HISS predicts that Ca1 F6 Li1 Y1 in No. 143 has a calculated direct band gap of 11.62 eV, a Hill-averaged shear modulus G_H of 43.17 GPa, a polycrystalline Young's modulus (Hill) of 110.7 GPa, an elastic stiffness coefficient c11 of 119.6 GPa, an elastic stiffness coefficient c12 of 54.47 GPa and an elastic stiffness coefficient c13 of 63.35 GPa.

PBEsol predicts that alpha-zinc pyrovanadate (+2.25% shear strain between [010] and [100]) has a calculated direct band gap of 2.536 eV.

r2SCANh+SOC predicts that ordered ZnS0.5Se0.5 in No. 160 has a calculated direct band gap of 2.545 eV.

r2SCAN gives KCdSbCl6 in P312 (-2% biaxial strain in the (0001) plane) a calculated direct band gap of 3.785 eV.

r2SCAN gives Ba2 Bi1 La1 O6 in No. 12 (-4.5% uniaxial strain along [010], other dimensions held) a calculated direct band gap of 2.955 eV. Experimentally, unstrained Ba2 Bi1 La1 O6 (monoclinic double perovskite, C2/m) has an optical gap of 1.77 eV (powder, diffuse reflectance).

rVV10 predicts that tetradymite (Bi2Te2S) in No. 166 has a calculated direct band gap of 0.145 eV. In the lab, it shows a band gap of 0.22 eV (polycrystal, from the Seebeck coefficient against temperature).

PBE0 gives K2RhO2F in P-3m1 a calculated direct band gap of 4.478 eV.

CAM-B3LYP gives ordered In0.25Ga0.75Se0.875S0.125 in No. 156 (-0.5% biaxial strain in the (0001) plane) a calculated direct band gap of 4.103 eV.

HSE06 gives K1 Rh1 Se2 in No. 166 a calculated direct band gap of 1.942 eV, a Hill-averaged shear modulus G_H of 32.76 GPa, a polycrystalline Young's modulus (Hill) of 82.89 GPa, an elastic stiffness coefficient c11 of 132.7 GPa, an elastic stiffness coefficient c12 of 37.58 GPa and an elastic stiffness coefficient c13 of 33.68 GPa.

GW (G₀W₀@r2SCAN) predicts that ScZn3InO6 in R3m (at 4 GPa) has a calculated direct band gap of 3.181 eV.

GW (G₀W₀@HSE06) gives MgWO4 (magnesium tungsten oxide) in No. 15 a calculated direct band gap of 6.319 eV. When MgWO4 (P2/c) is measured, the optical gap is 4.17 eV (at an unstated temperature, by ultraviolet–visible spectroscopy, on a sample made by solid-state reaction).

HSE06+D3(BJ) predicts that Au2BrI in P42cm (remark: doubtful: it relaxed to a cell whose proportions differ from the given one's by over 8%) has a calculated direct band gap of 2.621 eV.